Computed values

| compound | symmetry | theory | remark | volume [Å³ per atom] | experiment |
|---|---|---|---|---|---|
| D019 YAl3 | P63/mmc | DFT-LDA | - | 18.7 | - |
| lead manganese oxide Pb2MnO4 | No. 114 | GGA-PBEsol | - | 14.9 | volume = 14.98 Å³/atom (diffraction) |
| B2 TlCl | - | GGA-PBE | - | 29.6 | volume = 29.68 Å³/atom (diffraction) |
| tetragonal Pb2CsBr5 | - | r2SCAN-L | - | 35.0 | - |
| Heusler InMnCu2 | - | vdW-DF-cx | - | 14.3 | volume = 15.02 Å³/atom (diffraction) |
| 2-MnP4 | - | vdW-DF2 | - | 16.1 | volume = 14.61 Å³/atom (diffraction) |
| Li2PbGeS4 | I-42m | HSEsol | - | 20.1 | - |
| Ruddlesden-Popper TiSr2O4 | - | PBE0 | - | 13.5 | volume = 13.58 Å³/atom (diffraction) |
| zvyagintsevite (PbPd3) | - | rev-vdW-DF2 | - | 17.0 | volume = 16.16 Å³/atom (diffraction) |
| Nb3Se5Cl7 | No. 11 | PBE+D3 | - | 24.4 | volume = 24.81 Å³/atom (diffraction) |
| alamosite (PbSiO3) | - | rev-vdW-DF2 | - | 15.0 | volume = 14.79 Å³/atom (diffraction) |
| L21 AlHfNi2 | - | OFR2 | - | 13.6 | - |
| diamond (C) | - | PBE+D3 | - | 5.6 | volume = 5.67 Å³/atom (303 K, diffraction) |
| potassium copper thorium sulfide K3Cu3Th2S7 | No. 63 | GGA-PBE | - | 24.2 | K3Cu3Th2S7 (Pbcn): volume = 23.32 Å³/atom (273 K, diffraction) |
| δ-TiH2 | - | B3LYP | - | 7.2 | volume = 7.25 Å³/atom (diffraction) |
| α-Sr3(PO4)2 | R-3m | vdW-DF2 | - | 13.6 | volume = 12.76 Å³/atom (diffraction) |
| eulytite-type Bi4Ge3O12 | - | revPBE+D3 | - | 15.4 | volume = 15.22 Å³/atom (diffraction) |
| InTi2C MAX phase | - | BLYP | - | 15.8 | - |
| alpha-MoSi2 | I4/mmm | revTPSS | - | 13.2 | volume = 13.42 Å³/atom (diffraction) |
| KH3Se2O6 | No. 60 | revTPSS | - | 14.7 | - |
| wurtzite-stannite CdLi2GeS4 | - | BEEF-vdW | - | 21.9 | volume = 21.10 Å³/atom (296 K, diffraction) |
| rhenium chloride ReCl3 | No. 166 | DFT-LDA | - | 24.5 | volume = 26.13 Å³/atom (diffraction) |
| BaAg2SnS4 | I222 | r²SCAN | - | 25.4 | volume = 24.78 Å³/atom (diffraction) |
| Hf2Au intermetallic | No. 139 | HSE06+D3 | - | 19.6 | volume = 20.19 Å³/atom (diffraction) |
| KSbSe2 | P-1 | GGA-PBEsol | - | 30.1 | volume = 30.48 Å³/atom (diffraction) |
| cesium mercury sulfide Cs2Hg3S4 | No. 72 | RPBE | - | 35.1 | volume = 29.19 Å³/atom (293 K, diffraction) |
| Zn2MoO7Se | No. 4 | vdW-DF-cx | - | 13.8 | volume = 13.87 Å³/atom (293 K, diffraction) |
| MoB-type WB | - | BEEF-vdW | - | 10.5 | volume = 10.27 Å³/atom (diffraction) |
| α-Sn | - | revPBE | - | 37.8 | volume = 34.19 Å³/atom (diffraction) |
| cerium nickel carbide CeNiC2 | No. 38 | B3LYP | - | 14.0 | - |
| gamma-PbCsI3 | - | vdW-DF3-opt2 | it relaxed far from the starting structure | 46.1 | volume = 47.46 Å³/atom (295 K, diffraction) |
| thiospinel V2CuS4 | - | HSE | - | 17.4 | - |